Formula  Space group  Case  Theory  Theoretical VBM–CBM gap [eV]  experimental value
In6Se5S  -  2D sheet  PBE0@PBE  3.21  -
HgZrS3  R-3c, no. 167  -  HSE06@PBE  1.74  -
ordered In0.5Al0.5As0.5Sb0.5(11-20) surface  R3m, no. 160  8.6 Å film  revPBE+D3  0.96  -
KSbS2(001) surface  C2/c, no. 15  8.9 Å film  HSE06@PBE  2.17  bulk KSbS2 (C2/c): band gap 1.67 eV (polycrystal, 300 K, database entry flagged as not calculated)
Sc5AlN6  C2/m  -  GGA-PBE  0.15  -
CdHfCl6  R3, no. 146  2D sheet, 3 layers  GGA-PBE  3.66  -
SnSeS(110) surface  Imma, no. 74  8.1 Å film  HSE06@PBE  1.42  SnSeS (alloy, P-3m1): band gap 1.59 eV (nanostructure, diffuse reflectance)
TaSbO5  Pm  -  PBE0  3.65  -
W2MoSi4Ge2  C2, no. 5  -  r²SCAN+D3(BJ)-ATM  0.00  -
PbSi3C4(11-20) surface  P3m1, no. 156  8.1 Å film  GLLB-SC  0.55  -
BaS  P63/mmc  (11-20) surface, 4.4 Å film  HSE06@PBE  3.47  bulk BaS (Fm-3m): band gap 3.78 eV
Hf3AsPS3  P-6, no. 174  -  optB88-vdW  0.00  -
ordered Ga0.75Al0.25N(11-20) surface  P3m1, no. 156  7.9 Å film  AM05  2.04  Ga0.75Al0.25N (alloy): optical gap 4.2 eV (film, nanostructure, 10 K, approximate absorption edge, waveguide layer in GaN quantum dot heterostructure, photoluminescence excitation)
ferroelectric lithium niobate  R3c, no. 161  -  HSE  4.87  band gap 4.0 eV (approximate value)
Ba2SrZr3O9  P-3m1, no. 164  -  PBE0@PBE  5.74  -
Ge  Ia-3  (110) surface, 4.9 Å film, hydrogen-capped  revPBE  1.29  -
1T-TiSe2  P-3m1  -  LDA (VWN)+SOC  0.00  band gap 0.08 eV (1T, normal state (1x1x1), 300 K, ARPES)
alpha-GeSe  Pnma  sheet, 2 layers  HSE06@PBE  1.50  GeSe (Pnma): band gap 1.26 eV (nanostructure, 4 layers, diffuse reflectance)
PtSSe  P2_1/m, no. 11  2D sheet, 2 layers  rev-vdW-DF2  0.47  -
HfN  P63mc  (11-20) surface, 3.5 Å film  GGA-PBE  0.00  bulk HfN (Fm-3m): band gap 0 eV (a metal, no gap)
bismuth selenide  C2/m, no. 12  -  PBE0  1.23  Bi2Se3 (trigonal layered, R-3m): band gap 0.2 eV (optical measurement)
PbMgSe2  R-3m  (11-20) surface, 6.1 Å film  HSE06@PBE  0.81  -
silicon(111) surface  -  15.8 Å film, hydrogen-capped  HSE  1.55  Si (Fd-3m): band gap 1.12 eV (298 K, undoped)
Hf2TaC3  C2/m, no. 12  -  GGA-PBE  0.00  -